Compound, Space group, Case, experiment, Functional, Cell volume per atom [Å³ per atom]
ordered Hf0.5Zr0.5O2, "Pc, monoclinic", +1% equibiaxial strain in (100), -, LDA, 11.3
YGa3Al4N8, "Pm, monoclinic", -, -, PBEsol, 11.6
wurtzite BN, -, +0.8% equibiaxial strain in (11-20), unstrained BN (F-43m): volume 5.91 Å³/atom (diffraction), PBE, 6.0
W3Ag, "Pm-3m, cubic", -, -, PET-OMAD-S (machine-learned potential), 15.7
Mg2Pb, "Fm-3m, cubic", uniaxially strained by +3% along [001], unstrained Mg2Pb (Fm-3m): volume 26.62 Å³/atom (diffraction), PBEsol, 26.9
YSc2Ga2N5, "Imm2, orthorhombic", uniaxially strained by -1.6% along [001], -, r2SCAN+D3(BJ), 11.2
W2TaReS8, P-6m2, -, -, PBE+D3(BJ), 17.7
B2SbAs, "P-4m2, tetragonal", -, -, PBEsol+D3(BJ), 15.2
Ti7NiSi8, Cm, -0.8% biaxial strain in the (100) plane, -, MACE-MPA-0 (machine-learned potential), 14.4
Mg2Bi, "I4/mmm, tetragonal", -, -, SevenNet-l3i5 (machine-learned potential), 25.7
ordered ScIn0.5Ga0.5Se3, "P-6m2, hexagonal", -, -, PBE, 26.3
CsSb, "F-43m, cubic", -, CsSb (P212121): volume 46.16 Å³/atom (diffraction), r²SCAN, 83.9
InBi, "R-3m, rhombohedral", -, InBi (P4/nmm): volume 29.88 Å³/atom (diffraction), r²SCAN, 29.5
Cd4Zn3S7, "Imm2, orthorhombic", -, -, Stillinger-Weber (force field), 22.6
SmLa, "P4/mmm, tetragonal", -, -, SevenNet-0 (machine-learned potential), 35.6
Ti2Hf3Nb2C7, "Imm2, orthorhombic", -0.75% equibiaxial strain in (001), -, PBEsol, 11.1
GeSi9, I-4m2, +1.6% uniaxial strain along [100], -, PBEsol, 20.5
ScGaN2, R-3m, -, -, PET-OMAD-S+D3(BJ) (machine-learned potential), 10.1
SnSeTe, "P3m1, trigonal", -, -, PBE+D3(BJ), 27.4
NbMo3N4, "P2/m, monoclinic", -, -, PET-MAD-S 1.6 (machine-learned potential), 10.2
CsSb2Se4, "P-1, triclinic", -, -, MACE-MPA-0+D3(BJ) (machine-learned potential), 30.6
CoZnO2, "Cm, monoclinic", -2% equibiaxial strain in (001), -, MACE-MPA-0 (machine-learned potential), 12.2
BaTiO3, Amm2, at 6 GPa, BaTiO3 (Amm2) at ambient pressure: volume 12.85 Å³/atom (diffraction), PBE, 12.8
wurtzite CuH, -, +2% equibiaxial strain in (10-10), unstrained CuH (P63mc): volume 8.36 Å³/atom (diffraction), PBEsol, 7.9
ZnN2O6, "Pa-3, cubic", uniaxially strained by -1.5% along [111], -, PET-MAD-S 1.6+D3(BJ) (machine-learned potential), 11.4
ordered Sc0.6Ga0.4N, "R-3m, rhombohedral", -, -, PBEsol, 10.5
ScSbSe2Te, R3m, -, -, MACE-MPA-0+D3(BJ) (machine-learned potential), 26.2
GaAl2Sb3, Cc, -, -, PET-MAD-S 1.6 (machine-learned potential), 29.3
KGaO2, "Fd-3m, cubic", under 5 GPa pressure, KGaO2 (Pbca) at ambient pressure: volume 15.07 Å³/atom (diffraction), r²SCAN, 17.2
Ge2Ga2Te5, P-3m1, -, -, rev-vdW-DF2, 27.2
AlCu, "R-3m, rhombohedral", +1.6% equibiaxial strain in (10-10), unstrained AlCu (C2/m): volume 14.03 Å³/atom (diffraction), EAM (force field), 13.2
ordered CdS0.5Se0.5, "P-4m2, tetragonal", uniaxially strained by +2% along [100], -, PBEsol, 26.3